| Compound | Space group | System | Functional | Result | expt. |
|---|---|---|---|---|---|
| tetragonal In7As5Sb2 | I-4m2, No. 119 | neutral antisite As on the Sb sublattice (AsSb), 28 atoms per supercell | HISS | calculated largest Eg near the Fermi energy 0.375 eV; calculated energy separation between the highest filled and lowest empty states 0.375 eV | - |
| Cs5CuO2Te | P4/mmm | Cd substituting for Cu, 1 in 4 | PBE0 | calculated largest Eg near the Fermi energy 1.383 eV; largest atomic spin magnetic moment 0.037 μB | - |
| rhombohedral CdS | R3m, No. 160 | neutral missing Cd atom (VCd) (site 2 of 3), 24 atoms per supercell | HSE | calculated largest Eg near the Fermi energy 1.617 eV; calculated energy separation between the highest filled and lowest empty states 0.000 eV; net magnetic moment of the simulation cell (spin only) 2 μB; largest atomic spin magnetic moment 0.338 μB | undoped CdS (P63mc): band gap 2.42 eV (bulk) |
| rhombohedral CaZrO3 | R-3, No. 148 | N incorporated on the O sublattice (NO), substituted fraction x = 1/18 | B1WC | calculated largest Eg near the Fermi energy 3.097 eV; calculated energy separation between the highest filled and lowest empty states 2.160 eV; net magnetic moment of the simulation cell (spin only) 1 μB; largest atomic spin magnetic moment 0.536 μB | - |
| Ag2SnGeBr6 | R3 | neutral Ge vacancy, 40-atom cell | DD-r2SCANH | calculated largest Eg near the Fermi energy 1.887 eV | - |
| 3R β-CuCNS | R3m, No. 160 | Se incorporated on the N sublattice (SeN), substituted fraction x = 1/13 | HSE | calculated largest Eg near the Fermi energy 1.354 eV; net magnetic moment of the simulation cell (spin only) 1 μB; largest atomic spin magnetic moment 0.351 μB | undoped CuCNS (beta, hexagonal (rhombohedral), R3m): band gap 3.6 eV (powder, UV-visible absorption) |
| rhombohedral La4Zr3O12 | R-3, No. 148 | neutral missing O atom (VO) (3-fold site), 38 atoms per supercell | PBE0 | calculated largest Eg near the Fermi energy 3.038 eV; calculated energy separation between the highest filled and lowest empty states 2.099 eV | - |
| Ag2SiS3 | P21/c | Se substituting for S (site 3 of 3), 1 in 12 | HSE | calculated largest Eg near the Fermi energy 2.441 eV; calculated energy separation between the highest filled and lowest empty states 2.441 eV | - |
| trigonal AgAlS2 | P3m1, No. 156 | Fe incorporated on the Ag sublattice (FeAg), substituted fraction x = 1/9 | MS1 | calculated largest Eg near the Fermi energy 0.771 eV; calculated energy separation between the highest filled and lowest empty states 0.771 eV | undoped AgAlS2 (chalcopyrite, I-42d): band gap 3.13 eV |
| α-AgGaO2 | R-3m, No. 166 | Zr incorporated on the Ga sublattice (ZrGa), substituted fraction x = 1/7 | GGA-PBEsol | calculated largest Eg near the Fermi energy 0.736 eV; calculated energy separation between the highest filled and lowest empty states 0.000 eV | undoped AgGaO2 (3-layer polytype, R-3m): band gap 2.5 eV (powder, diffuse reflectance) |
| triclinic W2CrTeO12 | P1, No. 1 | neutral missing W atom (VW) (5-fold site), 32 atoms per supercell | DD-r2SCANH | calculated largest Eg near the Fermi energy 3.321 eV; calculated energy separation between the highest filled and lowest empty states 3.321 eV; net magnetic moment of the simulation cell (spin only) 6 μB; largest atomic spin magnetic moment 1.774 μB | - |
| monoclinic HgZnTe2 | P2, No. 3 | Cd incorporated on the Zn sublattice (CdZn) (site 2 of 2), substituted fraction x = 1/6 | HISS | calculated largest Eg near the Fermi energy 1.285 eV; calculated energy separation between the highest filled and lowest empty states 1.285 eV | - |